Calculations on ramsdellite TiO2 (+2% biaxial (100) strain at constant perpendicular cell length) with HSE06 hybrid DFT yield a computed band gap of 4.05 eV. As measured, TiO2 (TiO2(B)) has a band gap of 3.0 eV (n-type).
With HSE06 hybrid DFT, we obtain for Zn3Sn3Se4Te2 (C2/m) a computed band gap of 0.00 eV.
With HSE06 hybrid DFT, we obtain for Zr2Te (Cmcm) (+1.5% biaxial strain parallel to (010)) a computed band gap of 0.00 eV.
With N12, we obtain for In3Al2Sb2As3 (Imm2) (+1% biaxial strain parallel to (010)) a computed band gap of 0.00 eV.
With M06-SX, we obtain for InTaO4 (Cmcm) (-0.8% biaxial strain in the (001) plane) a computed band gap of 5.12 eV.
With HSE06 hybrid DFT, we obtain for Sn5S2Se2Te (R3m) (-0.8% biaxial strain parallel to (10-10)) (remark: doubtful: the cells may differ in a second way, such as a distortion that only some of them made, so their differences needn't come from the stated change) a computed band gap of 0.17 eV.
Calculations on Pb2LiCuS2F2 (P-4m2) with HSE06 hybrid DFT yield a computed band gap of 1.96 eV.
Calculations on Mn5CoSi6 (Immm) with HSE12s (remark: not the ground state) yield a computed band gap of 0.00 eV.
Calculations on CaInSn (P63/mmc) (at a pressure of 0.5 GPa) with HSE06 hybrid DFT yield a computed band gap of 0.00 eV.
With HSE06+D3(BJ), we obtain for PdNb2Se6 (C2/m) (-1% biaxial strain parallel to (100)) a computed band gap of 0.00 eV.
Calculations on M'-YTaO4 (P2/c) (+2.4% shear strain between [100] and [010]) with HSE06 hybrid DFT yield a computed band gap of 5.77 eV. As measured, YTaO4 (P2/c) has an optical gap of 5.1 eV (at an unstated temperature, from absorption and luminescence, on a powder).
With GW (G0W0 from HSE06), we obtain for Li2HfF6 (P-31m) (at a pressure of 6 GPa) a computed band gap of 12.73 eV.
With GGA-PBEsol, we obtain for ScCo2Sn (P4/mmm) (67% unlike-species pairs, P4/mmm ordering) a computed band gap of 0.00 eV.
With BEEF-vdW, we obtain for CuNiAl12 (R-3) (-1.5% [11-20] uniaxial strain, lateral dimensions fixed) a computed band gap of 0.00 eV.
Calculations on WPd3Cu2 (P4/mmm) (-1% biaxial strain in the (001) plane) with HSE06 hybrid DFT yield a computed band gap of 0.00 eV.
Calculations on Co2Ag2Rh3 (Cm) (on the lattice of Co2Ag2Cu3) with HSE06 hybrid DFT yield a computed band gap of 0.00 eV.
With GGA-PBEsol, we obtain for Li2GaMnSe4 (P2/m) (NM calculation) a computed band gap of 0.00 eV.
Calculations on In2Ga3P2Sb3 (R3m) with r²SCANh (remark: doubtful: the run may have ended in a false, metastable or unconverged electronic or spin state) yield a computed band gap of 0.25 eV.
Calculations on Si2H2Cl4 (P21/c) (+1.5% axial strain in the [001] direction) with RS-DDH yield a computed band gap of 7.48 eV.
Calculations on PuB6 (P4/mmm) with HSE06 hybrid DFT yield a computed band gap of 0.00 eV.
With HSE06 hybrid DFT, we obtain for Co9InSn2 (P-3m1) (lattice parameters set to Co9AuSn2 values) a computed band gap of 0.00 eV.
With PBEsol+U, we obtain for BaCaScTiO6 (F-43m) a computed band gap of 0.00 eV.
Calculations on AuVF6 (R-3) (+3% [0001] uniaxial strain, lateral dimensions fixed) with GW (G0W0 from PBEsol) yield a computed band gap of 2.58 eV.
With r²SCAN+D3(BJ), we obtain for C6H6 (Pbca) (+2.25% biaxial strain parallel to (010)) a computed band gap of 4.66 eV. Measurements on unstrained C6H6 (Pbca) find a band gap of 7.6 eV (lower end of the quoted range of measured gaps).
With HLE16, we obtain for CuMnPO5 (P-1) (remark: doubtful: the gap is so narrow that the bands may be crossed or inverted) a computed band gap of 0.12 eV.
Calculations on Sr2Y2O5 (P4/mmm) (lattice parameters set to Sr2Sc2O5 values) with HSE06 hybrid DFT yield a computed band gap of 4.04 eV.
Calculations on Y4InTe2S (I4/mmm) with HSE06 hybrid DFT yield a computed band gap of 0.00 eV.
With HSE06 hybrid DFT, we obtain for In2Ga5P7 (R3m) (+4.5% [0001] uniaxial strain, lateral dimensions fixed) a computed band gap of 1.34 eV.
Calculations on Bi4SeSTe4 (C2/m) (C2/m order with 100% unlike pairs) with HSE06+D3 yield a computed band gap of 0.95 eV.
Calculations on YLuN2 (P-3m1) (+2.4% biaxial (0001) strain at constant perpendicular cell length) with GGA-PBEsol yield a computed band gap of 0.00 eV.
With r2SCAN meta-GGA, we obtain for Mn6CAs2 (P-31m) (at a pressure of 10 GPa) a computed band gap of 0.00 eV.
With OFR2, we obtain for Sr2Cu2GaGe3 (Amm2) a computed band gap of 0.00 eV.